Simulation summary

According to PBE, FeO2Rb (space group I-42d, tetragonal) has a largest atomic magnetic moment of 3.19 Bohr magnetons, a saturation magnetic polarisation Js of 0.00 T and a min(E_non-FM) − EFM of -658 meV per magnetic atom. Experiment gives FeO2Rb (Pbca) an ordered moment of 3.925 μB (for Fe, neutron powder diffraction).

At the r²SCAN level, Ni2O5Sr2 (space group Pbam, orthorhombic) shows a largest atomic magnetic moment of 0.84 Bohr magnetons, a saturation magnetic polarisation Js of 0.00 T, an abs(P(EF)) of 0.0 % and a min(E_non-FM) − EFM of -8 meV per magnetic atom.

According to r²SCAN, CuGdI5Li (space group P-1, triclinic) (remark: the magnetic order is undecided) has a largest atomic magnetic moment of 7.01 Bohr magnetons, a saturation magnetic polarisation Js of 0.27 T and a min(E_non-FM) − EFM of 0.0 meV per magnetic atom.

At the r²SCAN level, Sc2Si (space group Pnma, orthorhombic) shows a largest atomic magnetic moment of 0.49 Bohr magnetons, a saturation magnetic polarisation Js of 0.35 T, an abs(P(EF)) of 14 % and a min(E_non-FM) − EFM of 27 meV per magnetic atom.